Computed values

MACE-MPA-0 (machine-learned potential) run on monoclinic CuCd2GaTe4 (Cm) (remark: without LO-TO splitting) finished: top zone-centre optical mode = 181 cm⁻¹
GGA-PBEsol run on monoclinic Al4PAs2Sb (Pm), +2.4% uniaxial strain along [001] finished: electron band mass = 0.24 m_0
MEAM (force field) run on 51R-silicon carbide finished: volume = 10.4 A^3/atom; vs expt.: volume 10.34 Å³/atom (51-layer polytype, diffraction)
GGA-PBEsol run on B2 rubidium chloride, +1.2% biaxial strain in the (110) plane finished: static dielectric constant = 8.2; vs expt.: unstrained RbCl (Fm-3m): static permittivity 4.58 (4.2 K)